First-principles data

tetragonal lithium beryllium phosphate (LiBePO₄) (#82)
functional: DFT-HSE06
theoretical Eg (direct): 9.11 eV
density ρ: 2.65 g/cm^3
energy above the convex hull of competing phases: 23 meV atom⁻¹

monoclinic TaTiLuO₆ (#9)
functional: DFT-PBE
theoretical Eg (direct): 3.30 eV

tetragonal cesium tetrabromopalladate (Cs₂PdBr₄) (#139)
functional: DFT-HSE06
theoretical Eg (direct): 2.86 eV

orthorhombic Ba₃K₂Se₃S₃ (#25)
functional: r2SCAN+rVV10
theoretical Eg (direct): 1.85 eV

LiScTiO4 (P4322)
functional: DFT-r2SCAN
theoretical Eg (direct): 3.32 eV

rhombohedral silver metaniobate (AgNbO₃) (#148)
functional: DFT-r2SCAN
theoretical Eg (direct): 2.76 eV
lab value: AgNbO3 (Pbcm): band gap = 2.8 eV (polycrystal, UV-vis absorption)

HgAu2S2 (C2/m)
functional: DFT-HSE06
theoretical Eg (direct): 2.41 eV

KCuCl3 (P21/c)
functional: DFT-PBE
theoretical Eg (direct): 0.74 eV

orthorhombic PbTlF₃ (#33)
functional: r2SCAN+rVV10
theoretical Eg (direct): 4.15 eV

OsAl2 (P6222)
functional: DFT-r2SCAN
theoretical Eg (direct): 0.93 eV

trigonal barium nickel tantalate (Ba₃NiTa₂O₉) (#164)
functional: DFT-PBE
theoretical Eg (direct): 1.67 eV

monoclinic ordered Cs₀.₅Rb₀.₅GaS₂ (#5)
functional: DFT-PBE
theoretical Eg (direct): 2.95 eV

tetragonal CdLiCsTe₂ (#119)
functional: DFT-HSE06
theoretical Eg (direct): 2.42 eV

monoclinic MgAlO₅P (#12)
functional: DFT-r2SCAN
theoretical Eg (direct): 6.24 eV

tetragonal NbLi₃S₄ (#121)
functional: r2SCANh
theoretical Eg (direct): 3.59 eV
density ρ: 2.32 g/cm^3
energy above the convex hull of competing phases: 18 meV atom⁻¹
lab value: NbLi3S4 (rock salt): density = 2.92 g/cm³ (powder, mechanochemically prepared, may contain amorphous phase, gas pycnometry)

hexagonal HgBiTlF₆ (#174)
functional: DFT-HSE06
theoretical Eg (direct): 4.15 eV
density ρ: 8.87 g/cm^3
energy above the convex hull of competing phases: 43 meV atom⁻¹